Na3VSe4 (I-43m) by DFT-r2SCAN -> mean atomic volume 24.7 Å^3/atom
ZnO (F-43m), +2.4% uniaxial strain along [110] by DFT (LDA) -> mean atomic volume 11.6 Å^3/atom; vs observed: unstrained ZnO (P63mc): volume 11.90 Å³/atom (293 K, diffraction)
ZnGa2 (Fm-3m) by MACE-MPA-0 (machine-learned potential) -> mean atomic volume 19.0 Å^3/atom
ScAlN2 (P-4m2), under biaxial strain of -1% in the (001) plane by PET-OMAD-S (machine-learned potential) -> mean atomic volume 12.2 Å^3/atom
zinc-blende InP (F-43m), +1% uniaxial strain along [111] by PET-OMat-S+D3(BJ) (machine-learned potential) -> mean atomic volume 25.7 Å^3/atom; vs observed: unstrained InP (F-43m): volume 25.27 Å³/atom (diffraction)
TiBr2 (Fm-3m) by DFT-PBEsol -> mean atomic volume 23.1 Å^3/atom
NbSiAs (P4/nmm), under biaxial strain of +1% in the (001) plane by DFT-PBE -> mean atomic volume 16.6 Å^3/atom; vs observed: unstrained NbSiAs (P4/nmm): volume 16.04 Å³/atom (diffraction)
NaCl-type indium monotelluride, under biaxial strain of -3% in the (111) plane by DFT-PBEsol -> mean atomic volume 28.4 Å^3/atom; vs observed: unstrained InTe (Fm-3m): volume 29.22 Å³/atom (diffraction)
nickel monoboride (NiB) (Cmcm), under biaxial strain of -2.4% in the (100) plane by DFT-PBEsol -> mean atomic volume 7.7 Å^3/atom; vs observed: unstrained NiB (Cmcm): volume 8.02 Å³/atom (diffraction)
wurtzite gallium nitride (P63mc) by DFT-PBE -> mean atomic volume 11.8 Å^3/atom; vs observed: volume 11.52 Å³/atom (diffraction)
CsCl-type PdCu, under biaxial strain of -1.2% in the (001) plane by MEAM (force field) -> mean atomic volume 12.7 Å^3/atom; vs observed: unstrained PdCu (Pm-3m): volume 13.34 Å³/atom (diffraction)
W7Ta (Pm-3) by EAM (force field) -> mean atomic volume 16.6 Å^3/atom
wurtzite indium nitride by TPSS -> mean atomic volume 16.0 Å^3/atom; vs observed: volume 15.39 Å³/atom (diffraction)
ScCuS2 (P3m1) by BLYP -> mean atomic volume 19.5 Å^3/atom; vs observed: volume 18.40 Å³/atom (diffraction)
GaAlN2 (R-3m), -1% biaxial strain in the (11-20) plane by DFT-PBEsol -> mean atomic volume 8.7 Å^3/atom
MgCdSe2 (P3m1) by revTPSS -> mean atomic volume 27.8 Å^3/atom